compound; space group; case; theory; remark; result; measured
GaAlP2; R3m; +4.5% biaxial strain in the (0001) plane; PW91; -; cell volume per atom 22.5 Å³ per atom; -
monoclinic SnWO₅; Pm; +3.6% [100]/[010] shear strain; PBE; -; shear component of the stress tensor 1.876 GPa; -
hexagonal In₂SeS; P6₃mc; -; SCAN; -; calculated energy band gap 0.86 eV; -
orthorhombic In₃GaP₄; Amm2; (001) biaxial strain, ε = +0.75%; PBEsol; -; "direction-averaged hole mass mh (harmonic mean) 0.141 mₑ; energy difference ΔE with respect to the unstrained lattice 0.779 meV/atom; average in-plane normal stress (+ tensile, − compressive) 0.715 GPa"; -
tetragonal LiBiPb₂O₆; P4/mmm; -; PBE; -; formation enthalpy -0.77 eV/atom; -
trigonal GaAl₂As₃; P3m1; uniaxial [1-100] strain of +0.8%; PET-OMAD-S+D3(BJ) (machine-learned potential); -; "energy difference ΔE with respect to the unstrained lattice 0.417 meV/atom; axial stress under uniaxial loading (tensile positive) 0.771 GPa"; -
monoclinic InTaCl₈; P2; -; PBE+D3(BJ); doubtful; direction-averaged hole mass mh (harmonic mean) 3.604 mₑ; -
monoclinic NbW₃S₇Se; Cm; uniaxial [100] strain of -1%; PBE+D3(BJ); -; "density of states within about 0.4 eV of the Fermi energy 0.234 states/eV per atom; energy difference ΔE with respect to the unstrained lattice 0.517 meV/atom; axial stress under uniaxial loading (tensile positive) -0.738 GPa"; -
InGaS₂; -; ultrathin sheet; HSE06; -; conduction band minimum below the vacuum level 4.11 eV; -
InF; -; sheet; PBEsol; -; conduction band minimum below the vacuum level 3.06 eV; -
InGaZnO4; R3m; +1.6% biaxial strain in the (0001) plane; HSE06; -; calculated lowest direct band-gap energy E_dir 2.761 eV; unstrained InGaZnO4 (R-3m): band gap 3.27 eV (powder, optical gap)
orthorhombic CdSnO₃; Pnma; -; HSE06; -; calculated energy band gap 2.50 eV; band gap 3.0 eV (powder)
rhombohedral V₂PdNiSi₂; R3m; -; PBEsol; -; magnetic moment per atom 0.18 μ_B/atom; -
CaB2SnO6; R-3; -1% biaxial strain in the (10-10) plane; CHGNet 0.3.0 (machine-learned potential); -; "energy difference ΔE with respect to the unstrained lattice 1.105 meV/atom; average in-plane normal stress (+ tensile, − compressive) -1.562 GPa"; -
monoclinic In₂AlAs₃; Cc; (010) biaxial strain, ε = -2%; HSE06@PBE; -; calculated lowest direct band-gap energy E_dir 1.094 eV; -
cubic SrTiO₃; -; (001) biaxial strain, ε = -1.6%; LDA; -; "D_calc 5.412 g cm⁻³; average nearest-neighbour interatomic distance 2.067 Å; d_min(Sr–first shell) 2.687 Å; maximum first-shell bond length around strontium 2.722 Å; strain along the (001) plane normal 0.970 %"; unstrained SrTiO3 (Pm-3m): density 5.11 g/cm³ (theoretical full density)
Li2SnF6; P-31m; +1% uniaxial strain along [11-20], other dimensions held; PBE; -; "average nearest-neighbour interatomic distance 2.020 Å; d_min(Li–first shell) 2.057 Å; maximum first-shell bond length around lithium 2.073 Å"; -
monoclinic SnGeSi₂O₈; C2; (100) biaxial strain, ε = +2.4%; PBE; -; calculated lowest direct band-gap energy E_dir 3.307 eV; -
rhombohedral CdHgSeTe; R3m; uniaxial [0001] strain of -1%; LDA; -; "energy difference ΔE with respect to the unstrained lattice 0.558 meV/atom; axial stress under uniaxial loading (tensile positive) -0.577 GPa"; -
Cd2Zn4S3Te3; Cm; +3% biaxial strain in the (001) plane, other dimensions held; PBE; -; "energy difference ΔE with respect to the unstrained lattice 15.35 meV/atom; average in-plane normal stress (+ tensile, − compressive) 2.886 GPa"; -
trigonal InGa₃Al₂As₆; P3m1; (11-20) biaxial strain, ε = -1%; HSE06@PBE; -; calculated lowest direct band-gap energy E_dir 1.004 eV; -
ZnGa2Se4; Ama2; +1% biaxial strain in the (001) plane; PBEsol; -; "maximum first-shell bond length around selenium 2.488 Å; strain along the (001) plane normal -0.881 %"; -
tetragonal AlNbO₄; P-4m2; -; PBE; doubtful: it includes the strain energy of another functional's geometry; formation enthalpy -2.61 eV/atom; -
HfPtSi; F-43m; -1% biaxial strain in the (110) plane; PBE; -; static εr 19.2; -
PbGeO2; P4mm; -; LDA; -; "direction-averaged hole mass mh (harmonic mean) 1.295 mₑ; shear modulus (VRH average) 28.45 GPa; Hill-averaged Young's modulus 72.68 GPa; elastic tensor component C11 110.6 GPa; elastic tensor component C12 100.5 GPa"; -
SiGeO4; I41md; +2% uniaxial strain along [001], other dimensions held; PBEsol; without LO-TO splitting; highest-frequency Γ mode without LO–TO splitting 856 1/cm; -
cubic Mg₃NiO₄; Pm-3m; -; PBEsol; not the ground state; "elastic tensor component C44 121.4 GPa; Poisson's ratio (Hill) 0.232; longitudinal acoustic velocity (polycrystalline average) 8.628 km/s; polycrystalline transverse sound velocity 5.094 km/s; Debye temperature ΘD from the average sound velocity 805.6 K"; -
rhombohedral TaAl₅; R-3c; uniaxial [0001] strain of +2.25%; PBEsol; -; mean ε_trans -0.533 %; -
monoclinic AuAlSb₄O₁₂; P2/m; -; PBE; -; "length of lattice vector a 4.571 Å; b-axis lattice constant 9.342 Å; lattice constant c 5.247 Å; D_calc 6.691 g cm⁻³; average nearest-neighbour interatomic distance 2.029 Å; conventional-cell β 90.34 deg"; -
hexagonal NbTi₂MoS₈; P-6m2; uniaxial [11-20] strain of -0.8%; GFN1-xTB (tight binding); -; "density of states within about 0.4 eV of the Fermi energy 0.607 states/eV per atom; energy difference ΔE with respect to the unstrained lattice 0.322 meV/atom; axial stress under uniaxial loading (tensile positive) -0.949 GPa"; -
hexagonal PtMoTe₄; P-6m2; -; rev-vdW-DF2; -; cell volume per atom 25.5 Å³ per atom; -
orthorhombic InGaAlN₃; Imm2; (001) biaxial strain, ε = +3.6%; PBE; -; electron band mass 0.12 mₑ; -